| formula | space group | case | theory | volume [Å³/atom] | experimental value |
|---|---|---|---|---|---|
| Ba3P2O8 | R-3m | - | PBEsol | 14.4 | volume = 14.54 Å³/atom (diffraction) |
| rhombohedral Mg3HgZnS5 | R3m, rhombohedral | +1.5% biaxial strain in the (11-20) plane | PBEsol | 22.8 | - |
| monoclinic Pb6S2SeTe3 | C2/m, monoclinic | -0.75% biaxial strain in the (001) plane | WC | 29.5 | - |
| hexagonal GaTe | - | at 8 GPa | rev-vdW-DF2 | 25.6 | GaTe (C2/m) at ambient pressure: volume = 29.94 Å³/atom (diffraction) |
| monoclinic Ba3Sr3Pb2SiGe3 | C2, monoclinic | - | r²SCAN | 33.7 | - |
| monoclinic HfSnPt2S8 | P2/m, monoclinic | - | r2SCAN+rVV10 | 20.8 | - |
| vacancy-ordered double perovskite Rb2PdBr6 | - | - | r2SCAN+D3(BJ) | 30.7 | volume = 27.94 Å³/atom (diffraction) |
| Nb2Sn3Ge | Fdd2 | -1.2% uniaxial strain along [001] | PET-MAD-S 1.6 (machine-learned potential) | 21.3 | - |